First-principles data

PET-OMAD-S (machine-learned potential) predicts that a sheet of TiSSe (P3m1) (1 layer) (remark: doubtful: it includes the strain energy of another functional's geometry) has an energy of formation of -1.24 eV per atom.
PBE+D3(BJ) predicts that a nanosheet of Al3BN4 has a calculated band gap of 2.94 eV.
DFT (PBE) gives the trigonal In2AlSb2As(11-20) surface (No. 156) (4.4 Å film) an electron affinity of 3.43 eV.
DFT (PBEsol) predicts that trigonal ordered Si0.5Ge0.375Sn0.125 (No. 156) has a density of states within about 0.4 eV of the Fermi level of 0.111 states/eV per atom.
HSE06@PBE predicts that cubic aluminium phosphide has a calculated smallest direct gap of 3.972 eV. Measurements on AlP (F-43m) find a smallest direct gap of 3.62 eV (zincblende, 300 K, excitonic gap, photoluminescence).
DFT (PBEsol) gives the (110) surface plane of cubic ZrNF (zirconium nitride fluoride) (No. 216) (5.5 Å film) a surface energy of 1.23 J/m².
MACE-MPA-0 (machine-learned potential) gives the Cd_Ga defect (site 1 of 3) in monoclinic Ga3Sn (No. 8) (1 in 24) a substitution energy of 0.14 eV.
HSE06@PBE predicts that In substituting for Al in Al2SbAs (P-4m2) (1 in 16) has a calculated widest gap near the Fermi level of 1.281 eV and a calculated gap between filled and empty levels of 1.281 eV.
DFT (PBEsol) predicts that the zinc-blende Si0.5Ge0.5(110) surface (No. 216) (5.9 Å film, hydrogen-capped) has an ionization potential of 4.67 eV.
MACE-MPA-0 (machine-learned potential) predicts that the neutral V_Te defect (site 3 of 5) in monoclinic Ge2Sb2Te5 (GST-225) (No. 8) (36-atom cell, from the pure elements) has a defect formation energy of 1.02 eV.
DFT (PBE) gives the N_O defect (site 1 of 2) in rhombohedral Li2ZrWO6 (No. 146) (8.33% N) a calculated widest gap near the Fermi level of 1.909 eV and a calculated gap between filled and empty levels of 0.263 eV.
DFT (PBEsol) predicts that the rhombohedral WTiC2(10-10) surface (No. 166) (4.4 Å film) (remark: doubtful: it includes the strain energy of another functional's geometry) has a surface energy of 3.90 J/m².
PW91 gives rhombohedral ordered BiSb0.75As0.25 (No. 160) (remark: doubtful: it includes the strain energy of another functional's geometry) an energy of mixing from BiSb and BiAs in the R3m structure of 15.71 meV/atom.
DFT (PBE) gives Fe substituting for Pt (next to 6 Te) in PtSeTe (P-3m1) (1 in 8) a density of states within about 0.4 eV of the Fermi level of 0.447 states/eV per atom, a spin polarisation near the Fermi level of -12.40 %, a net spin moment of the cell of 1.116 μB and a largest spin moment on one atom of 0.987 μB.
B3LYP gives the In_Si defect (site 3 of 3) in monoclinic ordered Sn0.5GeSi1.5N4 (No. 6) (11.1% In) a calculated widest gap near the Fermi level of 2.720 eV and a largest spin moment on one atom of 0.385 μB.
BLYP predicts that the trigonal Cu5Zn(10-10) surface (No. 164) (8.8 Å film) (remark: doubtful) has a density of states within about 0.2 eV of the Fermi level of 0.281 states/eV per atom.
r²SCAN+D3(BJ) gives monoclinic In6Se5S (No. 8) a hole mass (harmonic mean over directions) of 0.239 m_e.
PET-OMat-S (machine-learned potential) predicts that a nanosheet of ZrPtSe4 has an energy of formation of -0.81 eV per atom.
PBE+D3(BJ) gives a nanosheet of trigonal SnTaVS6 (No. 149) (1 layer) a net moment of 0.15 μB per atom.
DFT (PBE) gives the brookite titania(010) surface (No. 61) (13.8 Å film) an electron affinity of 5.55 eV. In the lab, TiO2 (rutile, P42/mnm) shows an electron affinity of 4 eV.
DFT (PBE) gives a (10-10) film of PtPb (about 11 Å thick) a work function of 4.00 eV.
DFT (PBE) gives Co substituting for Ni in NiAl (P4/mmm) (under -1% of biaxial strain in the (001) plane, 1 in 16) a substitution energy of 0.20 eV.
r2SCAN meta-GGA gives rhombohedral Cs6OBr3Cl (No. 167) (remark: doubtful) a hole mass (harmonic mean over directions) of 8.861 m_e.
HSE06 hybrid DFT gives galena (lead sulphide) a calculated band gap of 0.98 eV. In the lab, it shows a band gap of 0.39 eV (300 K).
DFT-LDA gives cubic ordered HgSe0.75S0.25 (No. 215) a volume of 27.3 Å³ per atom.
r2SCAN meta-GGA gives the (11-20) surface of In4GaAs5 (R3m) (8.5 Å film) a calculated smallest direct gap of 1.246 eV. Measurements on In0.8Ga0.2As (alloy, zinc blende, F-43m) find a band gap of 0.51 eV (film, 300 K, photoluminescence).
DFT (PBEsol) gives a nanosheet of SnPtSeS3 an electron affinity of 4.67 eV.
PET-OMat-S (machine-learned potential) predicts that the tetragonal RuFe2Ni3(110) surface (No. 123) (7.1 Å film) has a surface energy of 2.44 J/m².
DFT-LDA gives the (010) surface of Sc2AlIn3N6 (C2/m) (4.8 Å film) a surface energy of 2.29 J/m².
DFT-LDA predicts that the orthorhombic ordered Zr0.5Ti0.5Si2(010) surface (No. 59) (7.2 Å film) (remark: doubtful) has a density of states within about 0.2 eV of the Fermi level of 0.363 states/eV per atom.
r²SCAN+D3(BJ) predicts that the neutral V_Ti defect in orthorhombic ordered Zr0.5Ti0.5H (No. 47) (32-atom cell, from the pure elements) has a defect formation energy of 2.96 eV.
DFT (PBEsol) predicts that tetragonal K5Sr2P3 (No. 139) has a mean electron mass of 0.19 electron masses.